Simulation summary

Formula; Symmetry; Case; experiment; Theory; Remark; Result
AgCuAl2S4; I-4; -; -; r²SCAN+rVV10; -; "modulus of elasticity in shear 27 GPa; tensile modulus 74 GPa"
As4 Ga4 Hg1 Se1; Imm2; -; -; HSE06; -; calculated smallest direct band-gap energy Eg,dir 1.04 eV
Sc3SiTe2; P-3m1; -; -; r²SCAN, for the best-conducting or the mean polarisation; above a zero of ε1 at 0.84 eV that is too damped to count; lowest plasmon energy (best-conducting or mean polarization) 16.39 eV
Cu1 O2 Rb3; P41212; -; -; r²SCAN+U; -; ΔEf -1.18 eV/atom
Ba4 Bi2 O1; I4mm; (001) facet; -; r2SCAN; -; γ_surf 0.34 J/m²
Cd1 In7; Fm-3m; -; -; r2SCAN; -; "modulus of elasticity in shear 4 GPa; tensile modulus 13 GPa"
BaTi4O9; Pmmn; -; highest zone-centre phonon = 847 cm⁻¹ (polycrystal, 295 K, Raman); r²SCAN, harmonic; -; "lowest optical phonon frequency ω_opt(Γ) in r2SCAN (< 0 if imaginary) 48 1/cm; r2SCAN wavenumber of the highest optical mode at Γ excluding the non-analytical term 882 1/cm; lowest phonon frequency at cell-doubling wave vectors from r2SCAN (negative values denote imaginary modes) 33 1/cm; frequency of the most unstable phonon mode from r2SCAN (negative, or 0 if all modes are stable) 0 1/cm; phonon cutoff frequency from r2SCAN 948 1/cm; r²SCAN mean phonon frequency 368 1/cm"
Cl2 Ge1 La2; P-3m1; -; -; r2SCAN; -; "modulus of elasticity in shear 16 GPa; tensile modulus 39 GPa"
Ca1 Pb3 Te4; R-3m; -; -; r²SCAN+rVV10, without spin-orbit coupling, at 300 K; -; "electron density-of-states effective mass 0.30 m_0; hole density-of-states effective mass 0.22 m_0"
Se4 Sn3; R-3m; -; -; r2SCAN; -; net spin moment 0.00 Bohr magnetons per atom
As3 Si1 Zr2; P-4m2; -; -; HSE06, intrinsic part, bands filled at 300 K; -; "spin Hall conductivity σSH from the HSE06 hybrid functional -176 ħ/e S/cm; HSE06 spin Hall conductivity with spin polarization parallel to the spin current 3 ħ/e S/cm"
Ga2 La2 Se1; R-3m; (01-15) facet; -; r²SCAN+D4; -; γ_surf 0.94 J/m²
B33 ZrAl; -; (130) facet; -; r²SCAN+rVV10; -; WF 4.17 eV
Se5 Tl2; C2/m; -; -; HSEsol; -; ΔEf -0.16 eV/atom
inverse trirutile Cr2WO6; P42/mnm; -; -; r²SCAN+U with the gap of HSE06, with independent particles; -; "film extinction coefficient at 193 nm 1.39; real part of the film's complex refractive index at 193 nm 2.22"
Ac1 N1; P63mc; -; -; r²SCAN+rVV10; -; net spin moment 0.00 Bohr magnetons per atom